Mo₂CoS₄ [C2/m, #12]; PBE; unit-cell edge length a: 12.39 Å; lattice parameter b: 3.201 Å; unit cell dimension c: 5.920 Å; theoretical density: 5.904 g/cc; mean nearest-neighbor separation: 2.332 Å; interaxial angle β in the conventional cell: 114.8 °; vs lab value: a = 13.091, b = 3.277, c = 5.897 Å (diffraction, on the paper's own axes)
zinc-blende BP [F-43m]; PBE; unit-cell edge length a: 4.546 Å; theoretical density: 2.954 g/cc; mean nearest-neighbor separation: 1.969 Å; min. internuclear distance: 1.969 Å; vs lab value: a = 4.538 Å (zincblende, 298 K), density = 2.97 g/cm³ (cubic, theoretical density)
TiPtSi [Pnma], As substituting for Si, 12.5% As; r2SCAN; unit-cell edge length a: 6.370 Å; lattice parameter b: 3.806 Å; unit cell dimension c: 7.373 Å; mean dopant–neighbour distance over the 9 closest atoms: 2.630 Å; volume change per atom: 0.828 %
α-strontium disilicide, Si-site Ge (Ge_Si), sublattice concentration 1/16; r2SCAN; unit-cell edge length a: 6.557 Å; mean dopant–neighbour distance over the 3 closest atoms: 2.461 Å; volume change per atom: 0.582 %
CdHgZn2S4 [P3m1]; PBE; unit-cell edge length a: 4.015 Å; unit cell dimension c: 13.31 Å; theoretical density: 5.113 g/cc; mean nearest-neighbor separation: 2.432 Å; min. internuclear distance: 2.343 Å
ordered Sn₀.₅Ge₀.₅O₂ [Pmn2₁, #31]; PBE; unit-cell edge length a: 3.084 Å; lattice parameter b: 9.312 Å; unit cell dimension c: 4.617 Å; theoretical density: 6.396 g/cc; mean nearest-neighbor separation: 1.955 Å; min. internuclear distance: 1.902 Å
ordered Ge₀.₂₅Si₀.₇₅ [P-6m2, #187], Si-site In (In_Si) (next to 1 Ge and 3 Si), sublattice concentration 1/24; PBEsol; unit-cell edge length a: 3.888 Å; unit cell dimension c: 12.89 Å; mean dopant–neighbour distance over the 4 closest atoms: 2.530 Å; volume change per atom: 1.609 %
A15 Mo₃Ga, Ga-site Pb (Pb_Ga), sublattice concentration 1/8; r2SCAN; unit-cell edge length a: 4.974 Å; mean dopant–neighbour distance over the 12 closest atoms: 2.851 Å; volume change per atom: 1.733 %
ScZnInO₄ [R3m, #160]; PBEsol; unit-cell edge length a: 3.392 Å; unit cell dimension c: 26.36 Å; theoretical density: 5.483 g/cc; mean nearest-neighbor separation: 2.025 Å; average distance between In and its 6 nearest neighbours: 2.214 Å
ZrB₂ (zirconium diboride), (11-20)-cut slab, ca. 9 Å thick; LDA; unit-cell edge length a: 3.480 Å; lattice parameter b: 5.419 Å; mean nearest-neighbor separation: 1.993 Å; vertical height h between the lowest and highest atoms: 7.984 Å
D011 nickel trialuminide, Al-site Ga (Ga_Al) (9-fold site), 8.33% Ga-doped; PBE; unit-cell edge length a: 6.593 Å; lattice parameter b: 7.417 Å; unit cell dimension c: 4.832 Å; mean dopant–neighbour distance over the 9 closest atoms: 2.742 Å; volume change per atom: 0.302 %
WC-type MoN [P-6m2], W substituting for Mo, 12.5% W; PBE; unit-cell edge length a: 2.873 Å; unit cell dimension c: 2.860 Å; mean dopant–neighbour distance over the 6 closest atoms: 2.170 Å; volume change per atom: 0.271 %